Computed values

According to HSE06, Cu16Fe6O17 (space group C2) has a largest atomic moment of 3.67 μB, a magnetisation of 0.00 T and a lead of parallel spins over the best other order of -306 meV per magnetic atom. According to r²SCAN, InTiO (space group P-1) (remark: the magnetic order is undecided) has a largest atomic moment of 0.15 μB, a magnetisation of 0.00 T, a size of the spin polarisation at Fermi level of 9 % and a lead of parallel spins over the best other order of 0.0 meV per magnetic atom. At the r²SCAN level, Ba2TcO3 (space group Immm) shows a largest atomic moment of 1.62 μB, a magnetisation of 0.00 T, a size of the spin polarisation at Fermi level of 0.00 % and a lead of parallel spins over the best other order of -166 meV per magnetic atom. At the r2SCAN+U level, LiFe2SbO6 (space group Cmc21) shows a largest atomic moment of 3.94 μB, a magnetisation of 0.00 T and a lead of parallel spins over the best other order of -20 meV per magnetic atom. At the r2SCAN+rVV10 level, TiSbTe4 (space group C2/m) (remark: the magnetic order is undecided) shows a largest atomic moment of 0.07 μB, a magnetisation of 0.00 T, a size of the spin polarisation at Fermi level of 41 % and a lead of parallel spins over the best other order of 1 meV per magnetic atom. According to r²SCAN, Li2CoN (space group Immm) has a largest atomic moment of 1.36 μB, a magnetisation of 0.00 T and a lead of parallel spins over the best other order of -272 meV per magnetic atom. Experimentally, CuCrS2 (R3m) has an ordered moment of 2.37 μB (for Cr, by neutron diffraction). According to r²SCAN, CuCrS2 (space group R3m) has a largest atomic moment of 2.75 μB, a magnetisation of 0.00 T and a lead of parallel spins over the best other order of -4 meV per magnetic atom. According to r²SCAN, CuTi2Te4 (space group Fd-3m) has a largest atomic moment of 0.58 μB, a magnetisation of 0.07 T, a size of the spin polarisation at Fermi level of 87 % and a lead of parallel spins over the best other order of 13 meV per magnetic atom. At the r²SCAN level, inverse Heusler Mn2CoSi (space group F-43m) shows a largest atomic moment of 3.08 μB, a magnetisation of 0.78 T and a size of the spin polarisation at Fermi level of 100 %. In experiments on Co3O4 (Fd-3m), the ordered moment is 3.26 μB (spinel, powder, for Co, 4.2 K, neutron diffraction). At the r2SCAN+U+rVV10 level, cubic Co3O4 shows a largest atomic moment of 2.44 μB, a magnetisation of 0.00 T and a lead of parallel spins over the best other order of -16.1 meV per magnetic atom. At the r²SCAN level, Ni2Pd3Au (space group Amm2) shows a largest atomic moment of 1.10 μB and a size of the spin polarisation at Fermi level of 57 %. According to PBEsol, Sr2FeGaAsO3 (space group P4/nmm) has a largest atomic moment of 1.06 μB, a magnetisation of 0.00 T, a size of the spin polarisation at Fermi level of 0.00 % and a lead of parallel spins over the best other order of -24 meV per magnetic atom. According to r2SCAN+U, AlVMoO4 (space group Imma) has a largest atomic moment of 2.14 μB, a magnetisation of 0.00 T and a lead of parallel spins over the best other order of -375 meV per magnetic atom. According to r²SCAN, Mg3FeInN4 (space group P3m1) has a largest atomic moment of 3.38 μB, a magnetisation of 0.00 T and a lead of parallel spins over the best other order of -409 meV per magnetic atom. According to r2SCAN+U, Cu3Fe2O6 (space group Im-3m) has a largest atomic moment of 4.02 μB, a magnetisation of 0.00 T and a lead of parallel spins over the best other order of -51 meV per magnetic atom. According to r²SCAN, CaAl2TaS6 (space group P21) has a largest atomic moment of 0.35 μB, a magnetisation of 0.00 T and a lead of parallel spins over the best other order of -24 meV per magnetic atom.